Calculated properties

| formula | space group | case | measured | theory | remark | net magnetization [Bohr magnetons per atom] |
|---|---|---|---|---|---|---|
| Ir3Fe | #166 | - | - | TM | - | 0.81 |
| L12 Mn3Ge | - | +2% (001) biaxial strain | unstrained Mn3Ge (D0_22, I4/mmm): saturation moment per atom = 0.23 μB (298 K, composition Mn3.4Ge) | mBEEF | doubtful: the cell isn't fully relaxed | 1.78 |
| titanium monoaluminide (TiAl) | #227 | - | - | MS2 | - | 0.68 |
| GaCo2Ti | #225 | - | saturation moment per atom = 0.2 μB (L2_1) | r2SCAN-L | - | 0.25 |
| MnCaF6 | #148 | +1.5% (0001) biaxial strain | - | PBEsol | - | 0.38 |
| Er3CdN | #221 | - | - | HISS | - | 1.82 |
| L12 Pd3Cr | - | uniaxial [001] strain of -0.5% | - | MS0 | - | 0.00 |
| MnCa2N2 | #12 | - | - | B1WC | - | 0.00 |
| Al2PtNi | #119 | using the NiCuAl2 cell parameters | - | rVV10 | - | 0.00 |
| ScSbFe2O6 | #146 | using the ScSbNi2O6 cell parameters | - | PBEsol | - | 0.80 |
| NiFBr | #11 | - | - | r2SCAN+rVV10 | - | 0.67 |
| Fe2Sn3Si | I4mm | - | - | LAK | - | 0.70 |
| SnNiCoMn | #216 | using the MnCoNiAl cell parameters | unstrained SnNiCoMn (F-43m): saturation moment per atom = 1.2 μB (5 K, magnetisation isotherm to 50 kOe) | r²SCAN | - | 1.40 |
| L12 Co3Ti | #221 | - | - | r2SCAN+rVV10 | doubtful | 0.69 |
| VReS3Te | #156 | - | - | r2SCAN+D3(BJ) | - | 0.19 |
| Rh4MnTa3 | #139 | - | - | HSE12s | - | 0.55 |
| Fe2Co3Si | P-3m1 | - | - | PBEsol | - | 1.58 |
| NiTaF6 | Fm-3m | - | - | r2SCAN+rVV10 | - | 0.12 |
| TiCo4Al3 | I4/mmm | - | - | LDA | - | 0.00 |
| NiSn2F6 | #147 | - | - | HSE06 | - | 0.22 |
| L21 Co2FeGe | - | uniaxial [111] strain of +0.8% | unstrained Co2FeGe (Fm-3m): saturation moment per atom = 1.427 μB (polycrystal, 1.8 K, VSM) | MS0 | - | 1.50 |
| ZrGd3O | #115 | - | - | LDA (VWN) | - | 0.00 |
| CuCs3F6 | #2 | under 6 GPa pressure | - | HISS | - | 0.20 |
| GaCo4Lu | #216 | - | - | r²SCAN | - | 1.07 |
| Pt2Ir3Gd | #65 | - | - | r2SCAN+SOC | - | 1.15 |
| TiLaBN | #129 | - | - | optPBE-vdW | - | 0.30 |
| GaRh2Mn | #225 | uniaxial [001] strain of -0.75% | - | HSEsol | - | 1.18 |
| AgMnInS3 | P1 | +2% biaxial strain in the (001) plane, other dimensions held | - | PBEsol | - | 0.00 |
| SnCoMn2 | #216 | +2.4% axial strain along [111] at fixed cross-section | unstrained SnCoMn2 (F-43m): saturation moment per atom = 0.745 μB (polycrystal, 5 K, SQUID) | PBEsol | doubtful | 0.75 |
| MnCu2SiSe4 | #121 | - | - | PBEsol+SOC | - | 0.62 |
| Ca2Au2CoNiP4 | C222 | - | - | HSE06 | - | 0.18 |
| V3Ge2Sn | #44 | - | - | PBEsol | doubtful: it relaxed to a cell whose proportions differ from the given one's by over 8% | 0.20 |